{"compound": "potassium oxide", "space_group": "Pnma, no. 62", "method": "DFT-HSE06", "calculated smallest valence-to-conduction band gap at the same k-point [eV]": 3.616}
{"compound": "SnSiO3", "space_group": "R-3, no. 148", "system": "with the lattice vectors of ZnSiO3", "method": "DFT-r2SCAN", "remark": "doubtful: a control may not isolate what it is meant to, or may not be quite as described", "calculated smallest valence-to-conduction band gap at the same k-point [eV]": 1.199}
{"compound": "MgZn4S3Se2", "space_group": "R3m, no. 160", "system": "ε = +3.6% along [1-100], all other strain components zero", "method": "DFT-HSE06", "calculated smallest valence-to-conduction band gap at the same k-point [eV]": 2.428, "strain energy [meV per atom]": 9.085, "σ (uniaxial, tension positive) [GPa]": 3.637}
{"compound": "magnesium peroxide", "space_group": "Immm, no. 71", "experiment": "MgO2 (Pa-3): optical gap 4.41 eV (nanostructure, UV-Vis absorption)", "method": "DFT-HSE06", "calculated smallest valence-to-conduction band gap at the same k-point [eV]": 5.476}
{"compound": "Sb2Se2Te", "space_group": "R3m, no. 160", "system": "ε_[1-100] = -1.2%, uniaxial", "method": "rMGGAC", "calculated smallest valence-to-conduction band gap at the same k-point [eV]": 0.705}
{"compound": "Ga3P2As", "space_group": "P3m1, no. 156", "system": "(0001) in-plane biaxial strain of -0.75%", "method": "PBEsol+D3", "calculated smallest valence-to-conduction band gap at the same k-point [eV]": 1.302}
{"compound": "KNa2BiBr6", "space_group": "R3, no. 146", "method": "DFT (LDA)", "calculated smallest valence-to-conduction band gap at the same k-point [eV]": 3.568}
{"compound": "CsGaH2", "space_group": "Cmcm, no. 63", "method": "DFT-HSE06", "calculated smallest valence-to-conduction band gap at the same k-point [eV]": 1.682}
{"compound": "Al3PSb2", "space_group": "Imm2, no. 44", "system": "(001) in-plane biaxial strain of +1.5%", "method": "DFT-HSE06", "calculated smallest valence-to-conduction band gap at the same k-point [eV]": 1.540}
{"compound": "Ga2PbBr6", "space_group": "R3, no. 146", "system": "-4.5% biaxial strain in (0001), no Poisson relaxation", "method": "GLLB-SC", "calculated smallest valence-to-conduction band gap at the same k-point [eV]": 4.250}
{"compound": "BaSbO3", "space_group": "R-3, no. 148", "system": "(11-20) in-plane biaxial strain of -2.25%", "experiment": "unstrained BaSbO3 (breathing-distorted cubic perovskite, Fm-3m): smallest direct gap 2.54 eV (powder, 300 K, diffuse reflectance spectroscopy)", "method": "DFT-r2SCAN", "calculated smallest valence-to-conduction band gap at the same k-point [eV]": 2.065}
{"compound": "Cu2CdSiS4", "space_group": "Pmn21, no. 31", "experiment": "band gap 2.45 eV (orthorhombic)", "method": "DD-r2SCANH", "calculated smallest valence-to-conduction band gap at the same k-point [eV]": 2.538}